{"compound": "lithium lanthanum vanadium oxide LiLaV2O7", "space_group": "I-4m2", "system": "lattice fixed to that of LiLaNb2O7", "method": "DFT (r2SCAN)", "remark": "doubtful", "harmonic mean of the directional hole effective masses [m0]": 1.743}
{"compound": "otavite (CdCO3)", "space_group": "R-3c", "system": "biaxial ε∥ = +1.5%, (0001) plane", "method": "DFT (PBEsol)", "harmonic mean of the directional hole effective masses [m0]": 1.647, "elastic strain energy [meV per atom]": 2.560, "mean in-plane normal stress in the tension-positive convention [GPa]": 2.488}
{"compound": "Ge1 O6 Si2", "space_group": "C2", "method": "DFT (PBE)", "remark": "doubtful", "harmonic mean of the directional hole effective masses [m0]": 3.448}
{"compound": "α-Fe2O3", "space_group": "R-3c", "system": "biaxial ε∥ = +3%, (0001) plane", "method": "DFT (PBE)", "remark": "doubtful: the run may have ended in a false, metastable or unconverged electronic or spin state", "harmonic mean of the directional hole effective masses [m0]": 1.175, "largest atomic spin magnetic moment [Bohr magnetons]": 3.667, "experimental value": "unstrained Fe2O3 (α, corundum, R-3c): ordered moment = 5 μB (for Fe, approximate, neutron diffraction)"}
{"compound": "Mg2ZnSTe2", "space_group": "P3m1", "method": "DFT (LDA)", "harmonic mean of the directional hole effective masses [m0]": 0.277}
{"compound": "lutetium gallium oxide LuGa3O6", "space_group": "Cm", "method": "DFT (PBE)", "remark": "doubtful", "harmonic mean of the directional hole effective masses [m0]": 1.028}
{"compound": "rock-salt KCl", "space_group": "Fm-3m", "method": "DFT (r2SCAN)", "harmonic mean of the directional hole effective masses [m0]": 1.680}
{"compound": "monoclinic NaOH", "system": "biaxial ε∥ = +2.25%, (010) plane", "method": "DFT (r2SCAN)", "remark": "doubtful", "harmonic mean of the directional hole effective masses [m0]": 1.465}
{"compound": "Cd2 Mg2 S1 Se1 Te2", "space_group": "Pmm2", "method": "DFT (PBE)", "remark": "doubtful", "harmonic mean of the directional hole effective masses [m0]": 0.315}
{"compound": "AlBN2", "space_group": "Pmm2", "system": "at 2 GPa", "method": "DFT (LDA)", "remark": "doubtful", "harmonic mean of the directional hole effective masses [m0]": 2.482}
{"compound": "hafnium titanium oxide HfTi3O8", "space_group": "C2/m", "system": "+0.75% uniaxial deformation along [001]", "method": "optB86b-vdW", "harmonic mean of the directional hole effective masses [m0]": 3.073}
{"compound": "CdI2-type HfSe2", "system": "biaxial ε∥ = +3%, (0001) plane", "method": "rev-vdW-DF2", "harmonic mean of the directional hole effective masses [m0]": 0.488, "elastic strain energy [meV per atom]": 18.81, "mean in-plane normal stress in the tension-positive convention [GPa]": 3.773}
{"compound": "yttrium scandium indium nitride YSc2InN4", "space_group": "I4/mmm", "method": "DFT (r2SCAN)", "remark": "doubtful", "harmonic mean of the directional hole effective masses [m0]": 0.538}
{"compound": "gamma-CuBr", "system": "biaxial ε∥ = +1%, (111) plane", "method": "DFT (PBEsol)", "harmonic mean of the directional hole effective masses [m0]": 0.360, "elastic strain energy [meV per atom]": 0.698, "mean in-plane normal stress in the tension-positive convention [GPa]": 0.761, "experimental value": "unstrained CuBr (F-43m): hole mass = 1.4 m_e"}
{"compound": "magnesium oxide MgO", "space_group": "P4_2/mnm", "method": "GLLB-SC", "harmonic mean of the directional hole effective masses [m0]": 2.541}
{"compound": "aluminum indium nitride Al3InN4", "space_group": "Cm", "system": "-1.5% uniaxial deformation along [010]", "method": "DFT (r2SCAN)", "remark": "doubtful", "harmonic mean of the directional hole effective masses [m0]": 0.821}
{"compound": "Ge2SSe", "space_group": "Pmn21", "method": "LAK", "harmonic mean of the directional hole effective masses [m0]": 0.307}
{"compound": "C1 O4 Si1", "space_group": "F222", "method": "DFT (r2SCAN)", "remark": "doubtful", "harmonic mean of the directional hole effective masses [m0]": 4.342}
{"compound": "WMoSe4", "space_group": "P-6m2", "method": "GLLB-SC", "harmonic mean of the directional hole effective masses [m0]": 0.928}
{"compound": "lanthanum tantalum oxide LaTaO4", "space_group": "P2/c", "method": "DFT (PBEsol)", "harmonic mean of the directional hole effective masses [m0]": 1.860}
{"compound": "2H-WS2", "system": "biaxial ε∥ = -1.5%, (0001) plane", "method": "LDA (VWN)", "harmonic mean of the directional hole effective masses [m0]": 0.752, "experimental value": "WS2 (single layer, P63/mmc): hole mass = 0.4 m_e (monolayer, film, 110 K, ARPES)"}
{"compound": "H3 O9 P3 Sc2", "space_group": "P6_3/m", "method": "DFT (PBEsol)", "remark": "doubtful", "harmonic mean of the directional hole effective masses [m0]": 7.274}
{"compound": "Mo1 S2 Se2 W1", "space_group": "Cm", "system": "biaxial ε∥ = +1.5%, (100) plane", "method": "GFN1-xTB (tight binding)", "remark": "doubtful: it relaxed to a cell whose proportions differ from the given one's by over 8%", "harmonic mean of the directional hole effective masses [m0]": 0.839, "elastic strain energy [meV per atom]": 4.863, "mean in-plane normal stress in the tension-positive convention [GPa]": 2.785}
{"compound": "SnSi5", "space_group": "P3m1", "method": "DFT (PBE)", "remark": "doubtful: the gap is so narrow that the bands may be inverted", "harmonic mean of the directional hole effective masses [m0]": 0.188}